Computed values

Formula; Space group; Case; Functional; Remark; Calculated E_gap [eV]; measured
FeB (iron monoboride); Cmcm; (100) facet, 7.1 Å film; hybrid DFT (HSE06); -; 0.0; bulk FeB (Pnma): band gap 0 eV (a metal, no gap)
Hf3TaRh2; P4/mmm; -; hybrid DFT (HSE06); -; 0.0; -
(010)-oriented Ba3MoO6 surface; C2/m; 12.1 Å film; DFT (r2SCAN); doubtful: the cells may differ in a second way, such as a distortion that only some of them made, so their differences needn't come from the stated change; 2.7; -
(110)-oriented beta-barium hexafluorozirconate surface; -; 6.3 Å film; HSE03; -; 8.2; -
(100)-oriented NiTaO4 surface; I41md; 9.8 Å film; HISS; -; 1.9; -
Hf2Pt3S7Se3; Cm; freestanding sheet, 2 layers; HSEsol+SOC; -; 1.3; -
(100)-oriented CaMnNiP2 surface; I-4m2; 7.5 Å film; DFT (LDA); -; 0.0; -
TaSiP; -; (100) film, about 8 Å thick (on the ordered crystal's own axes); mBEEF; -; 0.0; -
TiBr2 (titanium dibromide); C2/m; -; DFT (LDA); doubtful: the gap is so narrow that the bands may be crossed or inverted; 0.1; -
Cs4RhO4; C2/m; -; vdW-DF-cx; -; 0.3; -
m-zirconium dioxide; -; -; DFT (r2SCAN); -; 4.1; band gap 5.5 eV
(10-10)-oriented PdZn5 surface; P-62m; 16.3 Å film; hybrid DFT (HSE06); -; 0.0; -
ordered GaP0.4Sb0.6; Imm2; -; DFT-PBEsol; doubtful: the gap is so narrow that the bands may be crossed or inverted; 0.1; GaP0.4Sb0.6 (alloy, zinc blende, F-43m): band gap 1.04 eV (film, 300 K, spectroscopic ellipsometry)
AgIn2AsTe2; I-4m2; -; r²SCANh; -; 0.5; -
Rb2Ba2AsSb; P4mm; -; DFT (LDA); -; 0.5; -
(11-20)-oriented ordered Sc0.5In0.5N surface; P3m1; 8.9 Å film; hybrid DFT (HSE06); -; 2.0; -
Ca2Pd2Ag; Immm; -; DFT (r2SCAN); -; 0.0; -
Nb5W; C2/m; -; hybrid DFT (HSE06); -; 0.0; -
Cu2GeS2Se; Imm2; -; hybrid DFT (HSE06); doubtful; 0.7; -
PdGeS3; Cmc21; freestanding sheet, 3 layers; hybrid DFT (HSE06); doubtful: the cell may not be fully relaxed; 1.7; -
ScHf2Zr4; R-3m; (0001) surface, 17.9 Å film; DFT-PBEsol; -; 0.0; -
(10-10)-oriented CaLa2Ag6 surface; P6/mmm; 21.4 Å film; mBEEF; -; 0.0; -
(100)-oriented Ca6AuAg surface; I4/mmm; 13.0 Å film; hybrid DFT (HSE06); -; 0.0; -
SrSnO3 (strontium stannate); R-3c; -; DFT-PBEsol; -; 1.9; SrSnO3 (Pnma): band gap 3.93 eV
SrRuSi2; -; (010)-oriented film, about 8 Å thick (on the ordered crystal's own axes), with Co for the outermost Ru; hybrid DFT (HSE06); -; 0.0; -
CrMn2Al; P4/mmm; (110) surface, 6.0 Å film; DFT (r2SCAN); doubtful; 0.0; -
(11-20)-oriented Hf2GaN surface; R-3m; 6.4 Å film; DFT-PBEsol; -; 0.0; -
SrPd2P4; I4/mmm; -; PBEsol+DMFT; -; 0.0; -
Ag2S3; Fdd2; -; HISS; -; 2.4; -
MgGeAsP; I212121; -; HSE12; -; 2.2; -
BaMgZn2Ga2; P-3m1; -; HSE12s; -; 0.0; -
Ir3Co4; R3m; -; DFT (r2SCAN); -; 0.0; -